Computed values

Ba<sub>2</sub>CuIn<sub>7</sub> [P-4m2]
functional: r2SCAN meta-GGA
mean atomic volume: 29 Å³/atom

NiFe(PO<sub>4</sub>)<sub>2</sub> [P2<sub>1</sub>/m]
functional: r²SCAN+U
mean atomic volume: 11 Å³/atom

Fe<sub>5</sub>Co<sub>3</sub> [C2/m]
functional: r2SCAN meta-GGA
mean atomic volume: 11 Å³/atom

barium disulfide (BaS<sub>2</sub>) [C2/c]
functional: r²SCAN+rVV10
mean atomic volume: 29 Å³/atom
experimental value: volume 29.04 Å³/atom (diffraction)

C8H10N14O4 [P-1]
functional: r²SCAN+rVV10
mean atomic volume: 9 Å³/atom
experimental value: volume 9.96 Å³/atom (150 K, diffraction)

LaScPd2 [R-3m]
functional: r2SCAN meta-GGA
mean atomic volume: 23 Å³/atom

YZrS<sub>3</sub> [Pnma]
functional: r2SCAN meta-GGA
mean atomic volume: 20 Å³/atom

MgZr<sub>2</sub>Ir<sub>9</sub> [P4/mmm]
functional: r2SCAN meta-GGA
mean atomic volume: 15 Å³/atom

NaPdUS<sub>3</sub> [Cmcm]
functional: r2SCAN meta-GGA
mean atomic volume: 22 Å³/atom

FrUF<sub>6</sub> [R-3]
functional: r²SCAN+U
mean atomic volume: 20 Å³/atom

Ni<sub>3</sub>Ir<sub>8</sub> [C2/m]
functional: r2SCAN meta-GGA
mean atomic volume: 13 Å³/atom

Cs<sub>2</sub>AgF<sub>5</sub> [P4/mmm]
functional: r2SCAN meta-GGA
mean atomic volume: 22 Å³/atom